DFT results

DFT-PBEsol run on W3MnCo4P4 (Pm), +1.6% biaxial strain in the (010) plane finished: net moment = 0.32 μB/atom
PBE+U run on MnS (manganous sulfide) (R-3m, no. 166), -3.6% biaxial strain in the (0001) plane finished: net moment = 0.00 μB/atom
rSCAN run on V2SSe2 (P-3m1, no. 164), at 1 GPa finished: net moment = 0.80 μB/atom
WC run on intermetallic Ni3Fe (P-6m2, no. 187) finished: net moment = 1.09 μB/atom; vs lab value: Ni3Fe (Cu3Au type, Pm-3m): saturation moment per atom 1.2 μB (0 K, ordered state)
DFT-PBE run on intermetallic MnFe2Co8Ni (Cmm2, no. 35), -2.4% biaxial strain in the (001) plane finished: net moment = 1.76 μB/atom
DFT-PBE run on D022 GaMn3 finished: net moment = 0.41 μB/atom; vs lab value: saturation moment per atom 0.25 μB (tetragonal D0_22, approximate value)
DFT (LDA) run on Nb4VSe8 (niobium vanadium selenide) (P63/mmc, no. 194) finished: net moment = 0.13 μB/atom
DFT-PBEsol run on CoNi3 (I4/mmm), +1% uniaxial strain along [001] finished: net moment = 0.89 μB/atom; vs lab value: unstrained CoNi3 (alloy, Fm-3m): saturation moment per atom 0.9625 μB (magnetic induction)